1. TaNbO4 in Cmmm: PBEsol near-Fermi-level density of states (DOS, window half-width ≈ 0.2 eV) 0.503 states/eV per atom
2. R8 Si in No. 148: AM05 volume per atom 17.7 Å^3/atom [measured: Si (Fd-3m): volume = 20.02 Å³/atom (diffraction)]
3. TaNbC2 (tantalum niobium carbide) in No. 166, biaxially strained by -3% in the (0001) plane: PBEsol near-Fermi-level density of states (DOS, window half-width ≈ 0.2 eV) 0.338 states/eV per atom, average band velocity magnitude at E_F 7.636 10⁵ m/s
4. GaAlS3 in Cc, -0.75% biaxial strain in the (001) plane: r²SCAN volume per atom 21.6 Å^3/atom